{"formula": "MgZn₅O₆", "sg": "P31m, trigonal", "xc": "rigid-ion Morse (force field)", "remark": "without LO-TO splitting", "ω_max(Γ) [cm^-1]": 653}
{"formula": "Te", "sg": "R3̄, rhombohedral", "case": "at 1 GPa", "xc": "PET-OMAD-S (machine-learned potential)", "remark": "without LO-TO splitting", "ω_max(Γ) [cm^-1]": 128, "experiment": "Te (trigonal, P3121) at ambient pressure: highest zone-centre phonon = 140 cm⁻¹ (300 K, Raman scattering)"}
{"formula": "BaSr₂CaTe₄", "sg": "P2/m, monoclinic", "xc": "GGA-PBEsol", "remark": "without LO-TO splitting", "ω_max(Γ) [cm^-1]": 167}
{"formula": "B2 ScPt", "sg": "Pm-3m", "xc": "PET-OMAD-S (machine-learned potential)", "remark": "without LO-TO splitting", "ω_max(Γ) [cm^-1]": 165}
{"formula": "MgSnTe₂", "sg": "R3̄m, rhombohedral", "case": "at 1 GPa", "xc": "GGA-PBEsol", "remark": "without LO-TO splitting", "ω_max(Γ) [cm^-1]": 251}
{"formula": "W₃N₂", "sg": "R3̄m, rhombohedral", "xc": "GGA-PBEsol", "remark": "without LO-TO splitting", "ω_max(Γ) [cm^-1]": 592}
{"formula": "AgNa₂BiBr₆", "sg": "R3, rhombohedral", "xc": "r²SCAN", "remark": "without LO-TO splitting", "ω_max(Γ) [cm^-1]": 160}
{"formula": "PtSn", "sg": "P6₃/mmc, hexagonal", "case": "on the lattice of TiSn", "xc": "HSE", "remark": "without LO-TO splitting", "ω_max(Γ) [cm^-1]": 140}
{"formula": "TiSiO₄", "sg": "P6₃mc, hexagonal", "xc": "MACE-MPA-0 (machine-learned potential)", "remark": "without LO-TO splitting", "ω_max(Γ) [cm^-1]": 1063}
{"formula": "HfVS4", "sg": "P2/m", "xc": "HSE06+D3(BJ)", "remark": "without LO-TO splitting", "ω_max(Γ) [cm^-1]": 367}
{"formula": "BeCdGe2As4", "sg": "I-4", "case": "-1% uniaxial strain along [001]", "xc": "PET-OMat-S (machine-learned potential)", "remark": "without LO-TO splitting", "ω_max(Γ) [cm^-1]": 467}
{"formula": "InAl3P2As2", "sg": "P-4m2", "case": "+2% uniaxial strain along [110]", "xc": "GGA-PBEsol", "remark": "without LO-TO splitting", "ω_max(Γ) [cm^-1]": 412}
{"formula": "KInSe", "sg": "Cmcm", "xc": "GGA-PBEsol", "remark": "without LO-TO splitting", "ω_max(Γ) [cm^-1]": 186}
{"formula": "Cu₂HfS₃", "sg": "C2/m, monoclinic", "xc": "GGA-PBEsol", "remark": "without LO-TO splitting", "ω_max(Γ) [cm^-1]": 359}
{"formula": "TiV₂Mn₃", "sg": "P4/mmm, tetragonal", "xc": "GGA-PBEsol", "remark": "without LO-TO splitting", "ω_max(Γ) [cm^-1]": 363}
{"formula": "MnCo2Sn4", "sg": "R-3m", "xc": "GGA-PBEsol", "remark": "without LO-TO splitting", "ω_max(Γ) [cm^-1]": 217}
{"formula": "Hf₃TiRh₄P₄", "sg": "P4̄3m, cubic", "case": "on the lattice of Hf3TiRh4As4", "xc": "r²SCAN", "remark": "without LO-TO splitting", "ω_max(Γ) [cm^-1]": 281}
{"formula": "Mg₂CdZnTe₄", "sg": "Pmm2, orthorhombic", "xc": "r2SCAN+D3(BJ)-ATM", "remark": "without LO-TO splitting", "ω_max(Γ) [cm^-1]": 270}
{"formula": "HgN2", "sg": "C2/m", "xc": "GGA-PBEsol", "remark": "without LO-TO splitting", "ω_max(Γ) [cm^-1]": 2342}
{"formula": "Pb2Hg2Se3Te", "sg": "R3m", "xc": "PET-OMAD-S (machine-learned potential)", "remark": "without LO-TO splitting", "ω_max(Γ) [cm^-1]": 169}
{"formula": "Cd3HgS2Se2", "sg": "R3m", "case": "+3.38% shear strain between [0001] and [11-20]", "xc": "r²SCAN", "remark": "without LO-TO splitting", "ω_max(Γ) [cm^-1]": 280}
{"formula": "chalcopyrite BeGeAs₂", "xc": "PET-OMAD-S (machine-learned potential)", "remark": "without LO-TO splitting", "ω_max(Γ) [cm^-1]": 551}
{"formula": "In2Ga3As3Sb2", "sg": "R3m", "case": "on the lattice of In2Ga3P3Sb2", "xc": "MACE-MPA-0 (machine-learned potential)", "remark": "without LO-TO splitting", "ω_max(Γ) [cm^-1]": 256}
{"formula": "YCu₄Ag", "sg": "F4̄3m, cubic", "case": "on the lattice of YPd4Ag", "xc": "GGA-PBEsol", "remark": "without LO-TO splitting", "ω_max(Γ) [cm^-1]": 190}